gold (Au), (111)-cut slab, about 9 Å thick, with Mo for the outermost Au by revPBE -> calculated E_gap 0.00 eV
epsilon-Ti2N [P42/mnm], (001) surface, 6.1 Å film by PBEsol -> work function φ 2.65 eV
TiSi [Cmmm], Hf substituting for Ti, 1 in 16 by PBE -> ΔE_sub 0.31 eV
PdTeSe [P3m1], (11-20) surface, 3.9 Å film by PBEsol -> surface energy γ 0.57 J/m2
CaGa2P2 [P63/mmc] by HSEsol -> calculated lowest direct bandgap 1.370 eV
SnSiC2 [P63mc], (11-20) surface, 5.0 Å film by RPBE (remark: doubtful: it includes the strain energy of another functional's geometry) -> surface energy γ 1.59 J/m2
monoclinic ordered BiSbSe1.5TeS0.5 [No. 8] by PBE+D3(BJ) -> density 6.854 g/cc, ⟨dNN⟩ 2.882 Å, unit-cell parameter a 19.65 Å, unit-cell parameter b 4.138 Å, unit-cell edge length c 7.118 Å, β (conventional cell) 96.89 degrees
orthorhombic Pb3SSe2 [No. 71], (001) surface plane, 12.8 Å film by r²SCAN -> surface energy γ 0.33 J/m2
monoclinic ordered LuTa0.5Nb0.5O4 [No. 3] by PBEsol (remark: doubtful) -> effective mass of electrons 4.72 m₀
cubic OsRb2Br6 [No. 225], (111) surface plane, 11.9 Å film by WC -> magnetic moment per atom 0.22 μB per atom
δ-SnAu, (10-10) surface plane, 11.3 Å film by PBEsol -> work function φ 4.34 eV
rhombohedral MgGaAlO4 [No. 160] by PBEsol -> unit-cell parameter a 3.146 Å, unit-cell edge length c 25.32 Å
orthorhombic WTiGe2Si2 [No. 22], (110) surface plane, 8.2 Å film by PBEsol -> ⟨dNN⟩ 2.525 Å, film thickness (nucleus to nucleus) 7.850 Å, minimum atomic pair distance r_min 2.477 Å
monoclinic Cu2NiPt [No. 8] by BLYP -> DOS within ~0.2 eV of EF 0.861 states/eV per atom, average Fermi velocity 2.784 10⁵ m/s, max. atomic spin moment ms 0.000 μB
monoclinic In2GeSiO7 [No. 8], neutral vacancy on the O sublattice (V_O) (site 4 of 5), 33-atom cell by HSE06@PBE -> calculated max. energy gap near EF 3.252 eV, calculated ε(lowest unoccupied) − ε(highest occupied) 3.252 eV
Ba3Sr2CdO6 [Pmmm] by SevenNet-l3i5 (machine-learned potential) -> heat of formation -2.24 eV/atom
InGaAs2 [Cm] by HSE06+D3(BJ) -> calculated E_gap 0.23 eV; vs expt.: Ga0.5In0.5As (alloy, F-43m): band gap = 0.75 eV
tetragonal ordered Sn0.25Si0.25Ge0.5 [No. 115] by GFN1-xTB (tight binding) -> B0 72 GPa
tetragonal Ga3P2As [No. 119], (100) surface plane, 5.8 Å film by PBEsol -> IP 5.19 eV
triclinic GeSiN2O [No. 1] by r²SCAN -> unit-cell parameter a 2.978 Å, unit-cell parameter b 4.774 Å, unit-cell edge length c 5.301 Å
orthorhombic ReMoS2Te2 [No. 44], neutral Te self-interstitial (Te_i), 24-atom cell by r²SCAN -> largest displacement of a host atom 1.219 Å
hexagonal carborundum (SiC) [No. 187], neutral O in an interstitial position (O_i), 36-atom cell by LDA (remark: doubtful: the moment doesn't fit the electron count, so bands are partly filled on this k-mesh) -> calculated max. energy gap near EF 1.228 eV, calculated ε(lowest unoccupied) − ε(highest occupied) 0.000 eV; vs expt.: undoped SiC (6-layer polytype, P63mc): band gap = 3.02 eV (optical)
ReRu3 [P63/mmc], (0001) surface, 8.7 Å film by SevenNet-0 (machine-learned potential) -> surface energy γ 2.56 J/m2
Sr2TiSnO6 [I4/m], (100) surface, 11.3 Å film by PBEsol (remark: doubtful: it includes the strain energy of another functional's geometry) -> surface energy γ 1.22 J/m2